Simulation summary

NaGe (I41/acd) | SevenNet-l3i5 (machine-learned potential) | volume: 31.0 Å³ per atom
rhombohedral trinickel diselenide (R32, #155), -1.5% biaxial strain in the (0001) plane | DFT-LDA | volume: 14.1 Å³ per atom; vs measured: unstrained Ni3Se2 (R32): volume = 15.21 Å³/atom (diffraction)
CaSc2Si2 (P4mm, #99) | GGA-PBE | volume: 29.9 Å³ per atom
Hf3Nb3SnSb (R3, #146) | PET-OMat-S (machine-learned potential) | volume: 20.2 Å³ per atom